DFT results

We ran HSE on GaSnO3 (P-31m) and found that its calculated minimum direct energy gap is 2.666 eV and its harmonic mean of the directional hole effective masses is 0.703 m₀.
When CdSiP2 chalcopyrite is calculated with r²SCAN0, the calculated band-gap energy is 2.80 eV. Experiment gives CdSiP2 (I-42d) a band gap of 2.2 eV.
When ZrSe2 (R-3m) (at 2 GPa) is calculated with DFT-LDA, the calculated band-gap energy is 0.00 eV. As measured, ZrSe2 (P-3m1) at ambient pressure has a band gap of 1.12 eV (single crystal, optical absorption).
We ran r²SCAN on rhombohedral LaGaO3 (under an applied pressure of 10 GPa) and found that its cell volume per atom is 11.3 A^3/atom. Experimentally, LaGaO3 (R-3c) at ambient pressure has a volume of 11.91 Å³/atom (diffraction).
When TiBiTe2 (P-6m2, No. 187) is calculated with HSE, the incompressibility is 49 GPa.
When AlBNAs (R3m, No. 160) (biaxial ε∥ = -1%, (11-20) plane) is calculated with r²SCAN, the cell volume per atom is 12.2 A^3/atom.
We ran r²SCAN+D3(BJ)-ATM on CaS3 (Aea2, No. 41) (biaxial ε∥ = -2.25%, (001) plane) (remark: doubtful) and found that its low-frequency dielectric constant is 13.2.
When BeAl2SiAs4 (I-42m, No. 121) is calculated with GGA-PBEsol (remark: doubtful), the orientationally averaged electronic relative permittivity εr,∞ is 10.31 and the static refractive index n(0) averaged over directions is 3.212.